Experimentally, Ga2Te5 (I4/m) has a smallest direct gap of 1.36 eV (film, optical absorption corrected for scattering). According to TASK, digallium pentatelluride (Ga$_{2}$Te$_{5}$) [I4/m] (uniaxially strained by +2.25% along [100]) has a calculated energy gap of 1.8 eV.

According to r2SCANh, NaBC [P6$_{3}$/mmc] (+1.5% equibiaxial strain in (0001)) has a calculated energy gap of 2.1 eV.

According to HSE12s, Al$_{2}$AsBi [I$\bar{4}$2d] (in the Ga$_{2}$AsBi lattice) has a calculated energy gap of 1.4 eV.

At the DFT-PBEsol level, 1T-manganese diselenide [P$\bar{3}$m1] shows a calculated energy gap of 0.0 eV.